α-molybdenum(IV) telluride, at 3 GPa
functional: r2SCAN+rVV10
lattice constant a: 3.500 Å
lattice constant c: 13.66 Å
density: 8.047 g/cm³
mean distance to the nearest neighbour: 2.708 Å
shortest distance from Te to its first shell of neighbours: 2.708 Å
longest distance from Te to its first shell of neighbours: 2.708 Å
measured: MoTe2 (2H, P63/mmc) at ambient pressure: a = 3.519, c = 13.964 Å (slightly Te-deficient, MoTe2-x with x 0.01 to 0.1); MoTe2 (hexagonal, P63/mmc) at ambient pressure: density 7.7 g/cm³ (298 K)

ordered Sc0.25In0.5Al0.25N (R-3m), at 8 GPa
functional: r2SCAN
lattice constant a: 3.137 Å
lattice constant c: 30.68 Å
density: 6.816 g/cm³
mean distance to the nearest neighbour: 2.185 Å
shortest distance from In to its first shell of neighbours: 2.269 Å
longest distance from In to its first shell of neighbours: 2.293 Å

AlCuIrNb (F-43m)
functional: r2SCAN
lattice constant a: 6.161 Å
density: 10.67 g/cm³
mean distance to the nearest neighbour: 2.668 Å

Cd2Cs2SSe2 (C2/m), +1% biaxial strain in the (100) plane
functional: HSE06
lattice constant a: 14.52 Å
lattice constant b: 4.498 Å
lattice constant c: 8.901 Å
density: 4.644 g/cm³
mean distance to the nearest neighbour: 2.817 Å
shortest distance from S to its first shell of neighbours: 2.490 Å

NaRhTe2 (P-3m1)
functional: r2SCAN
lattice constant a: 4.065 Å
lattice constant c: 7.020 Å
density: 6.301 g/cm³
mean distance to the nearest neighbour: 2.822 Å

Ba2F2Se (I4/mmm)
functional: r2SCAN
lattice constant a: 4.206 Å
lattice constant c: 13.78 Å
density: 5.335 g/cm³
mean distance to the nearest neighbour: 2.804 Å

La2InGa3Al4 (Amm2)
functional: PBEsol
lattice constant a: 6.103 Å
lattice constant b: 6.093 Å
lattice constant c: 11.19 Å
density: 5.666 g/cm³
mean distance to the nearest neighbour: 2.717 Å

Be2CdS2Se (Imm2), +0.8% uniaxial strain along [100]
functional: r2SCAN
lattice constant a: 3.679 Å
lattice constant b: 11.31 Å
lattice constant c: 5.305 Å
density: 4.117 g/cm³
mean distance to the nearest neighbour: 2.200 Å
shortest distance from Se to its first shell of neighbours: 2.241 Å

CsCl-type RuV, -1% biaxial strain in the (111) plane
functional: r2SCAN
lattice constant a: 2.977 Å
density: 9.572 g/cm³
mean distance to the nearest neighbour: 2.566 Å
shortest distance from V to its first shell of neighbours: 2.566 Å
longest distance from V to its first shell of neighbours: 2.613 Å
strain normal to the (111) plane: 1.033 %
measured: unstrained RuV (Pm-3m): a = 3.003 Å (polycrystal, X-ray diffraction)

ordered Sn0.25Si0.25Ge0.5 (P-4m2), at 0.5 GPa
functional: r2SCAN
lattice constant a: 4.101 Å
lattice constant c: 5.842 Å
density: 4.936 g/cm³
mean distance to the nearest neighbour: 2.479 Å
shortest distance from Ge to its first shell of neighbours: 2.438 Å
longest distance from Ge to its first shell of neighbours: 2.602 Å

B19 WIr (Pmma), -1.5% biaxial strain in the (010) plane
functional: r2SCAN
lattice constant a: 4.390 Å
lattice constant b: 2.791 Å
lattice constant c: 4.754 Å
density: 21.44 g/cm³
mean distance to the nearest neighbour: 2.696 Å
shortest distance from Ir to its first shell of neighbours: 2.696 Å
measured: WIr (Pmma): a = 4.452, b = 2.76, c = 4.811 Å (on the paper's own axes)

Ca2Pd2Ag (C2/m)
functional: r2SCAN
lattice constant a: 7.317 Å
lattice constant b: 8.418 Å
lattice constant c: 4.477 Å
density: 6.105 g/cm³
mean distance to the nearest neighbour: 2.794 Å
mean distance from Ag to its 4 nearest neighbours: 2.726 Å

AsB4N3 (P3m1), +2.4% biaxial strain in the (0001) plane
functional: r2SCAN
lattice constant a: 2.802 Å
lattice constant c: 9.247 Å
density: 4.231 g/cm³
mean distance to the nearest neighbour: 1.618 Å
shortest distance from As to its first shell of neighbours: 1.881 Å
longest distance from As to its first shell of neighbours: 2.061 Å

wurtzite gallium monoarsenide, -1% biaxial strain in the (11-20) plane
functional: r2SCAN
lattice constant a: 3.969 Å
lattice constant c: 6.523 Å
density: 5.356 g/cm³
mean distance to the nearest neighbour: 2.435 Å
shortest distance from As to its first shell of neighbours: 2.435 Å
longest distance from As to its first shell of neighbours: 2.445 Å
measured: unstrained GaAs (F-43m): density 5.32 g/cm³ (semi-insulating); unstrained GaAs (P63mc): a = 3.989, c = 6.564 Å (powder)

CaS2Y (P4/mmm)
functional: r2SCAN
lattice constant a: 3.948 Å
lattice constant c: 5.591 Å
density: 3.680 g/cm³
mean distance to the nearest neighbour: 2.791 Å

SSi2 (Cmcm), at 2 GPa
functional: r2SCAN+rVV10
lattice constant a: 3.857 Å
lattice constant b: 18.22 Å
lattice constant c: 3.454 Å
density: 2.415 g/cm³
mean distance to the nearest neighbour: 2.208 Å
mean distance from the S site to its 2 nearest neighbours: 2.175 Å

Ta (Im-3m), -1% biaxial strain in the (111) plane
functional: r2SCAN
lattice constant a: 3.297 Å
density: 16.77 g/cm³
mean distance to the nearest neighbour: 2.842 Å
shortest distance from Ta to its first shell of neighbours: 2.842 Å
longest distance from Ta to its first shell of neighbours: 2.894 Å
strain normal to the (111) plane: 1.060 %
measured: unstrained Ta (body-centered cubic, Im-3m): a = 3.303 Å (293 K); unstrained Ta (cubic, Im-3m): density 16.6 g/cm³

MgSe7Y4 (Cm), +1% uniaxial strain along [010]
functional: PBEsol
lattice constant a: 12.96 Å
lattice constant b: 3.959 Å
lattice constant c: 11.84 Å
density: 5.286 g/cm³
mean distance to the nearest neighbour: 2.764 Å
shortest distance from Mg to its first shell of neighbours: 2.659 Å

AlB2-type titanium diboride
functional: r2SCAN
lattice constant a: 3.025 Å
lattice constant c: 3.222 Å
density: 4.519 g/cm³
mean distance to the nearest neighbour: 1.956 Å
mean distance from Ti to its 12 nearest neighbours: 2.376 Å
measured: a = 3.028, c = 3.228 Å, density 4.5 g/cm³ (hexagonal, hP3)

Sn3Pb3Si2 (P3m1), -0.5% biaxial strain in the (0001) plane
functional: r2SCAN
lattice constant a: 4.499 Å
lattice constant c: 15.09 Å
density: 6.490 g/cm³
mean distance to the nearest neighbour: 2.700 Å
shortest distance from Si to its first shell of neighbours: 2.383 Å
longest distance from Si to its first shell of neighbours: 2.383 Å

CInZr2 MAX phase (P6_3/mmc)
functional: r2SCAN
lattice constant a: 3.363 Å
lattice constant c: 15.04 Å
density: 6.976 g/cm³
mean distance to the nearest neighbour: 2.522 Å
measured: a = 3.34, c = 14.91 Å (MAX phase), density 7.1 g/cm³

GaB2P3 (P3m1), at 8 GPa
functional: r2SCAN
lattice constant a: 3.342 Å
lattice constant c: 8.392 Å
density: 3.769 g/cm³
mean distance to the nearest neighbour: 1.991 Å
shortest distance from P to its first shell of neighbours: 1.930 Å
longest distance from P to its first shell of neighbours: 2.022 Å

LN-type zinc tin trioxide, +2% biaxial strain in the (11-20) plane
functional: r2SCAN
lattice constant a: 5.327 Å
lattice constant c: 14.30 Å
density: 6.705 g/cm³
mean distance to the nearest neighbour: 2.008 Å
shortest distance from Sn to its first shell of neighbours: 2.040 Å
longest distance from Sn to its first shell of neighbours: 2.132 Å
measured: unstrained ZnSnO3 (R3c): a = 5.262, c = 14.003 Å (powder)

Ba2CuO3 (Immm)
functional: r2SCAN
lattice constant a: 3.801 Å
lattice constant b: 4.117 Å
lattice constant c: 13.05 Å
density: 6.280 g/cm³
mean distance to the nearest neighbour: 2.196 Å
mean distance from Cu to its 4 nearest neighbours: 1.987 Å

ordered Mg0.2Cd0.2Zn0.6O (R3m)
functional: HSE06
lattice constant a: 3.285 Å
lattice constant c: 40.79 Å
density: 5.395 g/cm³
mean distance to the nearest neighbour: 1.986 Å

InNaSe2 (P-3m1)
functional: r2SCAN
lattice constant a: 3.980 Å
lattice constant c: 7.057 Å
density: 5.072 g/cm³
mean distance to the nearest neighbour: 2.839 Å
shortest distance from In to its first shell of neighbours: 2.776 Å
longest distance from In to its first shell of neighbours: 2.776 Å

rocksalt scandium monophosphide (Fm-3m)
functional: r2SCAN
lattice constant a: 5.319 Å
density: 3.351 g/cm³
mean distance to the nearest neighbour: 2.660 Å
mean distance from P to its 6 nearest neighbours: 2.660 Å
measured: a = 5.312 Å (X-ray diffraction), density 3.365 g/cm³ (NaCl type, powder, x-ray density)

ordered Mg0.5Cd0.25Zn0.25S (R3m)
functional: r2SCAN
lattice constant a: 3.698 Å
lattice constant c: 36.35 Å
density: 4.104 g/cm³
mean distance to the nearest neighbour: 2.598 Å

Ba2LaO6Ru (R-3), -0.75% biaxial strain in the (0001) plane
functional: HSE06
remark: not the ground state
lattice constant a: 6.016 Å
lattice constant c: 14.77 Å
density: 6.569 g/cm³
mean distance to the nearest neighbour: 2.147 Å
shortest distance from Ba to its first shell of neighbours: 2.756 Å
longest distance from Ba to its first shell of neighbours: 3.040 Å

Ge2Mo3SiTi3 (P-62m)
functional: r2SCAN
lattice constant a: 6.997 Å
lattice constant c: 3.270 Å
density: 7.243 g/cm³
mean distance to the nearest neighbour: 2.561 Å

CSe (Pnma)
functional: HSE06+D3
remark: doubtful: two programs disagree under rVV10
lattice constant a: 8.447 Å
lattice constant c: 4.449 Å

CN3Zr4 (R-3m), at 3 GPa
functional: r2SCAN
lattice constant a: 3.255 Å
lattice constant c: 31.87 Å
density: 7.139 g/cm³
mean distance to the nearest neighbour: 2.290 Å
shortest distance from C to its first shell of neighbours: 2.296 Å
longest distance from C to its first shell of neighbours: 2.296 Å